Simulation summary

| compound | space group | system | functional | result | experiment |
|---|---|---|---|---|---|
| nickel trialuminide | R-3m, rhombohedral | - | PBE | lattice parameter a 2.863 Å; length of lattice vector c 24.64 Å; ρ_calc 3.978 g/cc; mean nearest-neighbor separation 2.553 Å; minimum interatomic distance 2.467 Å | NiAl3 (ε, Pnma): density = 3.95 g/cm³ |
| α-cristobalite-like carbon dioxide | P4_12_12, tetragonal | - | PBE | lattice parameter a 4.076 Å; length of lattice vector c 5.645 Å | - |
| SnC | P63mc | N substituting for C (site 2 of 2), 6.25% N | PBEsol | lattice parameter a 3.559 Å; length of lattice vector c 11.64 Å; average of the 4 shortest interatomic distances from the doping site 2.199 Å; relative change in mean atomic volume 0.251 % | - |
| zinc blende aluminium arsenide | - | Mg atom occupying an Al lattice site, site fraction 1/16 | PBEsol | lattice parameter a 5.702 Å; average of the 4 shortest interatomic distances from the doping site 2.566 Å; relative change in mean atomic volume 0.910 % | - |
| ordered InP0.75As0.25 | R3m, rhombohedral | - | PBE | lattice parameter a 4.253 Å; length of lattice vector c 41.68 Å | - |
| 3C-gallium monophosphide | - | Ge atom occupying a P lattice site, doped with 6.25% germanium | PBE | lattice parameter a 5.522 Å; average of the 4 shortest interatomic distances from the doping site 2.428 Å; relative change in mean atomic volume 0.872 % | - |
| zinc blende cadmium monoxide | - | - | PBEsol | lattice parameter a 5.073 Å; ρ_calc 6.532 g/cc; mean nearest-neighbor separation 2.197 Å; mean Cd–neighbor distance (4 nearest neighbors) 2.197 Å | CdO (Fm-3m): density = 8.1 g/cm³ (298 K) |
| orthorhombic nickel monogermanide | Pnma, orthorhombic | - | PBE | lattice parameter a 5.376 Å; unit-cell edge length b 3.496 Å; length of lattice vector c 5.832 Å; ρ_calc 7.959 g/cc; mean nearest-neighbor separation 2.352 Å; minimum interatomic distance 2.352 Å | a = 5.381, b = 3.428, c = 5.811 Å (on the paper's own axes) |
| ordered Mg0.75Cd0.125Zn0.125O | P4/mmm, tetragonal | - | PBEsol | lattice parameter a 4.325 Å; length of lattice vector c 8.581 Å | - |
| lithium nickel dioxide | I4_1/amd, tetragonal | - | PBE | lattice parameter a 4.008 Å; length of lattice vector c 8.326 Å | - |
| ordered Sc0.125Al0.875N | Cm, monoclinic | Hg atom occupying an Al lattice site (site 3 of 5), doped with 7.14% mercury | PBEsol | lattice parameter a 10.16 Å; unit-cell edge length b 6.379 Å; length of lattice vector c 5.549 Å; average of the 4 shortest interatomic distances from the doping site 2.221 Å; relative change in mean atomic volume 3.190 % | - |
| SrNb3O6 | R3m, rhombohedral | - | r2SCAN | lattice parameter a 12.10 Å; length of lattice vector c 2.832 Å; ρ_calc 6.417 g/cc; mean nearest-neighbor separation 2.120 Å; mean Sr–neighbor distance (8 nearest neighbors) 2.625 Å | - |